r²SCAN gives Ta7W (Pm-3) a bulk modulus of 216 GPa.
r²SCAN predicts that tetragonal SnP has a bulk modulus of 66 GPa.
r²SCAN gives Sc5O4 (No. 164) a bulk modulus of 152 GPa.
r²SCAN predicts that NiCoFe4 (No. 164) has a bulk modulus of 189 GPa.
Experimentally, MgSiO3 (Pbcn) has a bulk modulus of 112 GPa (protoenstatite, 298 K, adiabatic). r²SCAN gives MgSiO3 (Pbcn) a bulk modulus of 116 GPa.
r²SCAN predicts that In2Sc2Te3Se (No. 160) has a bulk modulus of 36 GPa.
r²SCAN predicts that Al6Mg5O14 (No. 146) has a bulk modulus of 173 GPa.
r2SCAN+rVV10 gives LiSiBS4 (No. 82) a bulk modulus of 53 GPa.
r²SCAN gives Sc3SiC3 (No. 186) a bulk modulus of 143 GPa.
r²SCAN gives Sc2Hf5N8 (Immm) a bulk modulus of 242 GPa.
r2SCAN+rVV10 gives LiAgHg2CdTe4 (P-42m) a bulk modulus of 43 GPa.
r2SCAN+U predicts that NiNa5O4 (No. 61) has a bulk modulus of 54 GPa.
r²SCAN gives Mn4Sr3BaO12 (No. 166) a bulk modulus of 188 GPa.
r²SCAN gives Ni2YSi2 (No. 139) a bulk modulus of 146 GPa.
In experiments on TiMgO3 (R-3), the bulk modulus is 161 GPa (single crystal, high-pressure single-crystal X-ray diffraction). r²SCAN gives TiMgO3 (No. 167) a bulk modulus of 208 GPa.
r²SCAN predicts that Fe2GeS4 (No. 111) has a bulk modulus of 51 GPa.
r2SCAN+rVV10 gives SnLaS (No. 129) a bulk modulus of 71 GPa.
r²SCAN predicts that InY3N (No. 221) has a bulk modulus of 92 GPa.
r2SCAN+rVV10 predicts that ThLi2As2 (No. 164) has a bulk modulus of 57 GPa.
r2SCAN+rVV10 predicts that PdSnS (P213) has a bulk modulus of 109 GPa.
r2SCAN+rVV10 predicts that InTe2 (No. 164) has a bulk modulus of 51 GPa.
r2SCAN+U gives Mn7Sr8O22 (No. 64) a bulk modulus of 100 GPa.
r2SCAN+U gives GeWO4 (No. 65) a bulk modulus of 262 GPa.
PBEsol predicts that Tc2Nb2C3 (No. 12) has a bulk modulus of 249 GPa.
r²SCAN gives Ga6CuY (No. 123) a bulk modulus of 86 GPa.
r²SCAN predicts that Rb3Ca2Mo2O12As (No. 15) has a bulk modulus of 44 GPa.
r2SCAN+rVV10 gives MgBe2Se3 (Cc) a bulk modulus of 69 GPa.
r²SCAN predicts that Al2W2Ti3Hf (No. 224) has a bulk modulus of 162 GPa.
r2SCAN+rVV10 gives Sb4TeSe5 (P21/m) a bulk modulus of 27 GPa.
r²SCAN predicts that Ta6Si2O11 (No. 164) has a bulk modulus of 235 GPa.
r2SCAN+rVV10 gives In4C6Te5 (No. 164) a bulk modulus of 52 GPa.
r2SCAN+U gives KCuRh2O4 (P-3m1) a bulk modulus of 152 GPa.